Calculated properties

## tetragonal Ta₅Nb₃Se₄ (space group I4mm, #107)
PET-OMAD-S (machine-learned potential) results
remark: doubtful: it includes the strain energy of another functional's geometry
heat of formation: -0.57 eV per atom

## tetragonal Ca₂AuIn (space group P4/mmm, #123)
PBEsol results
remark: without LO-TO splitting
ω_max(Γ): 197 cm⁻¹

## trigonal CoAu₂AgIn (space group P3m1, #156)
LDA results
net spin moment: 0.27 μB per atom

## trigonal As₂O₃ (space group P31c, #159), pressure: 10 GPa
r2SCAN results
calculated band-gap energy: 2.72 eV
observed: As2O3 (phase not stated) at ambient pressure: band gap = 4.0 eV (approximate value)

## rhombohedral Sc₂PbSb (space group R3̄m, #166)
r2SCAN results
heat of formation: -0.76 eV per atom

## L12 TiPt₃, +2% uniaxial deformation along [111]
EAM (force field) results
V/N: 15.6 Å³ per atom
observed: unstrained TiPt3 (Pm-3m): volume = 14.80 Å³/atom (diffraction)

## orthorhombic Cs₂Cu₂Cl₂IBr (space group Amm2, #38)
HSE06 results
V/N: 33.2 Å³ per atom

## orthorhombic ReFeB₂ (space group Amm2, #38), in the unit cell of MnFeB₂
WC results
net spin moment: 0.30 μB per atom